Computed values

We ran r2SCAN on Hf3Zr3Mo4N6S8Br4F2 [R3] and found that its formation enthalpy is -1.71 eV atom⁻¹.
When hexagonal MgPt [P63/mmc] is calculated with r2SCAN, the formation enthalpy is -0.75 eV atom⁻¹. Experiment gives MgPt (P213) a formation enthalpy of -157 kJ/mol (give or take 0.022, at 298 K, by solution calorimetry).
We ran HSE06 on orthorhombic TaMoO4 [Pbcn] and found that its formation enthalpy is -2.44 eV atom⁻¹.
We ran PBEsol on orthorhombic SrY3Si4 [Pmmn] and found that its formation enthalpy is -0.81 eV atom⁻¹.
When Cu3VTe3Se [R3m] is calculated with r2SCAN, the formation enthalpy is 0.12 eV atom⁻¹.
We ran r2SCANh on triclinic Pb6BiCuTi16O40 [P1] and found that its formation enthalpy is -2.79 eV atom⁻¹.
We ran r2SCAN on scheelite-type hafnium silicate and found that its formation enthalpy is -3.38 eV atom⁻¹. When HfSiO4 (hafnon (zircon structure), I41/amd) is measured, the formation enthalpy is -2050.6 kJ/mol (298 K, drop solution calorimetry).
When orthorhombic ordered Ge0.6875Si0.3125O2 [Cmmm] is calculated with r2SCAN, the formation enthalpy is -2.13 eV atom⁻¹.